Simulation summary

formula	space group	system	theory	remark	result	experiment
GaN5O14	I-4	(001) biaxial strain, ε = +3%	r2SCAN+D3(BJ)	-	E_strain 0.564 meV atom⁻¹; average in-plane stress (tensile positive) 0.702 GPa	-
Ti2MoFe	P2/m	uniaxially strained by -2% along [001]	EAM (force field)	doubtful: it relaxed to a cell whose proportions differ from the given one's by over 8%	mean atomic volume 15 Å3/atom	-
HfSTe	-	sheet, +0.5% biaxial strain in its plane	PBEsol	-	mean NN distance 2.642 Å; thickness d from the bottommost to the topmost atom 3.194 Å; shortest S nearest-neighbour distance 2.524 Å; d_max from S to its first coordination shell 2.524 Å	-
YAl3O6	R3	uniaxially strained by +1.6% along [0001]	HSE06@PBE	-	theoretical E_g^dir 7.032 eV	-
WSiC2	P3m1	-	PW91	-	ΔE_f 0.2 eV atom⁻¹	-
ordered CdS0.5Se0.5	R3m	(0001) biaxial strain, ε = +3%	PBEsol	-	unit-cell edge length a 4.327 Å; c 20.08 Å; density 5.140 g/cc; mean NN distance 2.571 Å; shortest S nearest-neighbour distance 2.529 Å; d_max from S to its first coordination shell 2.588 Å	-
Ba2Pd4PGe3	P4mm	-	PBE	-	mean atomic volume 21 Å3/atom	-
Ag7In5	Imm2	uniaxially strained by +0.8% along [100]	PBEsol	-	unit-cell edge length a 3.169 Å; b lattice parameter 27.75 Å; c 5.220 Å; density 9.617 g/cc; mean NN distance 2.885 Å; shortest Ag nearest-neighbour distance 2.872 Å	-
ZrSSe	-	ultrathin sheet	GFN1-xTB (tight binding)	-	mean 2D Young's modulus 45.16 N/m	-
Ag6BiSbSe6	R3	-	TPSS	-	electron band mass 0.38 m_e	-
2H-Si	-	-	rev-vdW-DF2	-	theoretical E_g^dir 1.044 eV	Si (Fd-3m): smallest direct gap 3.3 eV (298 K)
ordered GaSb0.25As0.75	P-43m	-	GFN1-xTB (tight binding)	-	mean atomic volume 25 Å3/atom	-
beta-PbO	-	Pbcm starting structure	SevenNet-l3i5 (machine-learned potential)	doubtful: it includes the strain energy of another functional's geometry	ΔE_f -1.1 eV atom⁻¹	formation enthalpy -217 kJ/mol (β, orthorhombic)
PbSe	Fm-3m	keeping the SnSe lattice	CHGNet 0.3.0 (machine-learned potential)	-	Voigt–Reuss–Hill shear modulus 4.61 GPa; E_Hill 13.49 GPa; elastic stiffness coefficient c11 75.84 GPa; elastic stiffness coefficient c12 52.46 GPa; elastic stiffness coefficient c44 2.18 GPa; ν_H 0.463	unstrained PbSe (Fm-3m): Young's modulus 64.3 GPa (polycrystal, resonant ultrasound spectroscopy), C11 123.7 GPa (300 K), Poisson's ratio 0.28; unstrained PbSe (clausthalite, Fm-3m): shear modulus 25.9 GPa; unstrained PbSe (cubic, Fm-3m): C44 16 GPa; unstrained PbSe (rock salt, Fm-3m): C12 19.3 GPa (298 K)
AgGaSn	I4mm	-1% biaxial strain in the (001) plane	PBEsol	-	mean atomic volume 20 Å3/atom	-
WMoO6	P21/m	at 12 GPa	PBE	-	mean atomic volume 13 Å3/atom	-